Computed values

Formula; Symmetry; Case; measured; Theory; Result
Ni2Mn2Th5N9; I4/mmm; (001) surface; -; r2SCAN+rVV10; surface energy 2.22 J/m2
In2Se3; Cm; -; In2Se3 (R-3m): volume 27.85 Å³/atom (diffraction); r2SCAN+rVV10; volume 27.0 Å³/atom
ScNi4Si; Cmmm; -; -; r2SCAN; magnetic moment 0.00 μB/atom
SiTeS; Pnnn; -; -; G0W0 from r2SCAN (with r2SCAN's spin-orbit coupling added); "computed least direct gap by G0W0 with spin-orbit coupling 2.33 eV; computed excess of the least direct gap over the band gap by G0W0 with spin-orbit coupling 0.06 eV"
KNi3Si6; P-3m1; -; -; r2SCAN+rVV10; "density 4.05 g/cm³; energy above competing phases 28 meV/atom; cohesive energy 4.77 eV/atom; states at Fermi level 0.26 per eV per atom"
FeO24Ti11; Immm; -; -; r2SCAN+U; formation energy -3.11 eV/atom
Ge2HgLi4O7; Cc; -; -; r2SCAN; volume 11.4 Å³/atom
Cd3Cs2S4; Ccce; -; -; r2SCAN+rVV10; "density 4.65 g/cm³; energy above competing phases -39 meV/atom; cohesive energy 3.05 eV/atom"
Zr2SnN4; Fd-3m; (100) surface; -; r2SCAN+rVV10; surface energy 1.86 J/m2
F6K8SiTe3; Pm-3m; -; -; DD-RSH-CAM; computed band gap by DD-RSH-CAM 4.71 eV
Br3LuTb; C2/m; compare: mixture; -; LDA against the same mixture relaxed again; energy in LDA above the mixture of its competing phases 39 meV per atom
Ni6RuZn; P-6m2; -; -; r2SCAN; magnetic moment 0.60 μB/atom
N2NaTa; I-42d; He interstitial (He_i); -; r2SCAN; "binding energy of one added He atom -0.80 eV; volume that one added He atom takes up 5.4 Å³; change of the cell's net moment with one He atom added 0.00 μB"
Ag2BiO4; P43; -; -; r2SCAN; "density 8.69 g/cm³; cohesive energy 3.32 eV/atom"
Li3Nb16O32; P-1; -; -; r2SCAN; magnetic moment 0.00 μB/atom
Ti5Os8Sn3; Pm-3m; -; -; r2SCAN+rVV10; bulk modulus 263 GPa
(010) GeO4Ti surface; Cmmm; -; -; band alignment in G0W0 (on r2SCAN's bands); ionisation energy by G0W0 8.73 eV
BHf3N; Pnma; -; -; r2SCAN; formation energy -1.17 eV/atom
Sr12Ga8Al6O32Te; I-4; -; -; HSE06; "computed least direct gap 2.35 eV; computed band gap with spin-orbit coupling 2.16 eV"
AgPt4Sn5; Cmcm; -; -; r2SCAN; computed band gap 0.00 eV
Ni3Rh; Pm-3m; -; -; r2SCAN; bulk modulus 224 GPa
YCu2ScSe4; P3m1; interstitial H; -; the study of a defect (r2SCAN, against HSE06's band edges); defect's formation energy in mid-gap, under the growth that favours it 1.77 eV
Li2SrSiO4; I-42m; ion: Cu, by: interstitial, directions: 1; -; a search for hops corrected in HSE06 (with a learned potential, which alone relaxed some or all structures); migration barrier for interstitial Cu along the easiest path, by HSE06 0.99 eV
GaNS2Zr2; P-3m1; -; -; r2SCAN; volume 17.2 Å³/atom
Sc3ZrN4; I4/mmm; (001) surface; -; r2SCAN; surface energy 1.48 J/m2
C2Hf3Sb2; R-3m; -; -; r2SCAN; "shear modulus 28 GPa; Young's modulus 73 GPa"
FeMo20Si42; P2; -; -; r2SCAN; "largest atomic moment 2.03 μB; magnetisation 0.00 T; lead of parallel spins over the best other order -16 meV per magnetic atom"
Mo3Nb2O14; Cm; -; -; HSE06; computed band gap 3.12 eV
(10-1) Ba2PbPd surface; P21/m; -; -; PBEsol; work function 2.41 eV
Cd16HgMg7O32Zn8; C2/m; -; -; r2SCANh; computed band gap 1.39 eV
La16CoTe15; Im-3m; -; -; r2SCAN+rVV10; "largest atomic moment 1.18 μB; magnetisation 0.00 T; size of the spin polarisation at Fermi level 0.00 %; lead of parallel spins over the best other order -35 meV per magnetic atom"
La7Ni4Sb3Te6; P31m; -; -; r2SCAN+rVV10; "density 6.15 g/cm³; energy above competing phases 124 meV/atom; cohesive energy 4.92 eV/atom"